{"compound": "BaMnP", "space_group": "P4/nmm", "method": "HSE06", "remark": "doubtful: it relaxed to a cell whose proportions differ from the given one's by over 8%", "net magnetic moment μ [μ_B/atom]": 1.34}
{"compound": "Co2Al3", "space_group": "I4/mmm", "method": "rev-vdW-DF2", "net magnetic moment μ [μ_B/atom]": 0.21}
{"compound": "La2FeZnO6", "space_group": "R-3", "system": "at 20 GPa", "method": "r2SCAN-L", "net magnetic moment μ [μ_B/atom]": 0.20}
{"compound": "LaCo2Al", "space_group": "R-3m", "method": "r2SCAN", "net magnetic moment μ [μ_B/atom]": 0.78}
{"compound": "FePbF6", "space_group": "R-3", "method": "r2SCAN", "net magnetic moment μ [μ_B/atom]": 0.52}
{"compound": "CuMoO4-III", "space_group": "P-1", "system": "-3% biaxial strain in the (010) plane", "method": "HSE12", "remark": "not the ground state", "net magnetic moment μ [μ_B/atom]": 0.17}
{"compound": "Co2RuSn", "space_group": "Fm-3m", "method": "LDA", "net magnetic moment μ [μ_B/atom]": 0.86}
{"compound": "L10 CoPt", "system": "-1% uniaxial strain along [001]", "method": "LDA+SOC", "net magnetic moment μ [μ_B/atom]": 1.04, "measured": "unstrained CoPt (P4/mmm): net moment = 1.2 μB/atom"}
{"compound": "Ba3NiO4", "space_group": "R-3c", "system": "-2.4% uniaxial strain along [11-20]", "method": "r2SCAN", "net magnetic moment μ [μ_B/atom]": 0.25}
{"compound": "Y2TiNbSi2", "space_group": "P-4m2", "method": "HSE06", "net magnetic moment μ [μ_B/atom]": 0.05}
{"compound": "hexagonal Mn3Ge", "space_group": "P63/mmc", "method": "WC", "net magnetic moment μ [μ_B/atom]": 1.80, "measured": "Mn3Ge (D0_22, I4/mmm): saturation moment per atom = 0.23 μB (298 K, composition Mn3.4Ge)"}
{"compound": "ordered TiSi0.25Ge0.75", "space_group": "Cm", "system": "on the lattice of Sn4SiGe3", "method": "HISS", "net magnetic moment μ [μ_B/atom]": 0.49}
{"compound": "Mn2FeGa", "space_group": "F-43m", "system": "-3% biaxial strain in the (001) plane, other dimensions held", "method": "HSE12", "net magnetic moment μ [μ_B/atom]": 2.87, "measured": "unstrained Mn2FeGa (tetragonal Heusler (D0_22-type), I4/mmm): saturation moment per atom = 0.1775 μB (5 K, magnetometry)"}
{"compound": "Fe2Sb", "space_group": "P4/nmm", "method": "PBEsol", "net magnetic moment μ [μ_B/atom]": 1.46}
{"compound": "SrCoS2O8", "space_group": "C2/m", "method": "PBEsol+SOC", "net magnetic moment μ [μ_B/atom]": 0.25}
{"compound": "FeC2", "space_group": "Pnnm", "system": "on the lattice of FeN2", "method": "r2SCAN", "remark": "doubtful: it relaxed to a cell whose proportions differ from the given one's by over 8%", "net magnetic moment μ [μ_B/atom]": 0.65}
{"compound": "Cs2VI3F", "space_group": "Immm", "system": "+2% uniaxial strain along [010]", "method": "PBEsol", "net magnetic moment μ [μ_B/atom]": 0.43}
{"compound": "Cr5Pb", "space_group": "Cmmm", "method": "r2SCAN", "remark": "doubtful: it relaxed to a cell whose proportions differ from the given one's by over 8%", "net magnetic moment μ [μ_B/atom]": 0.57}
{"compound": "CuC2N2S2", "space_group": "C2/m", "method": "r2SCAN", "net magnetic moment μ [μ_B/atom]": 0.14}
{"compound": "MnCuGa", "space_group": "P63/mmc", "system": "+2.4% biaxial strain in the (11-20) plane", "method": "mBEEF", "net magnetic moment μ [μ_B/atom]": 1.25}
{"compound": "Fe8Al", "space_group": "I4/mmm", "method": "LDA", "net magnetic moment μ [μ_B/atom]": 1.79}
{"compound": "RbCrF6", "space_group": "R-3", "system": "-2.4% biaxial strain in the (0001) plane", "method": "mBJ", "net magnetic moment μ [μ_B/atom]": 0.12}
{"compound": "HfV3N2", "space_group": "Amm2", "system": "on the lattice of HfZr3N2", "method": "r2SCAN", "remark": "doubtful", "net magnetic moment μ [μ_B/atom]": 0.17}
{"compound": "CoCu5", "space_group": "Cmmm", "method": "HSE06", "net magnetic moment μ [μ_B/atom]": 0.32}
{"compound": "CdI2-type VI2", "method": "DD-RSH-CAM", "net magnetic moment μ [μ_B/atom]": 1.00}
{"compound": "Gd3AlO", "space_group": "P-4m2", "method": "PBEsol", "net magnetic moment μ [μ_B/atom]": 0.00}
{"compound": "RbOsF6", "space_group": "R-3m", "method": "PBEsol+SOC", "net magnetic moment μ [μ_B/atom]": 0.35}
{"compound": "NiC2N2SeS", "space_group": "Cm", "system": "+3% uniaxial strain along [010], other dimensions held", "method": "r2SCAN+rVV10", "net magnetic moment μ [μ_B/atom]": 0.29}
{"compound": "Cu2NiSiS3Te", "space_group": "Cm", "method": "TASK", "net magnetic moment μ [μ_B/atom]": 0.25}
{"compound": "Fe2CoIr6", "space_group": "P-31m", "system": "+1.5% biaxial strain in the (0001) plane", "method": "PBEsol+SOC", "net magnetic moment μ [μ_B/atom]": 0.74}
{"compound": "Nb3Co", "space_group": "Pm-3n", "system": "on the lattice of Nb3Rh", "method": "r2SCAN", "remark": "doubtful: the cells may be in different spin or electronic states, so their differences needn't come from the stated change", "net magnetic moment μ [μ_B/atom]": 0.18}
{"compound": "HfCo2Ag", "space_group": "P4/mmm", "method": "rSCAN", "net magnetic moment μ [μ_B/atom]": 0.22}